| crystal | space group | system | method | result | experimental value |
|---|---|---|---|---|---|
| InCuH$_2$O$_2$ | C2 | at p = 4 GPa | PBEsol | electronic DOS in a window of about ±0.2 eV centered on the Fermi energy 0.057 states/eV per atom | - |
| B1 CaTe | - | - | MACE-MPA-0+D3(BJ) (machine-learned potential) | average volume per atom 31.1 A^3/atom | volume = 31.93 Å³/atom (diffraction) |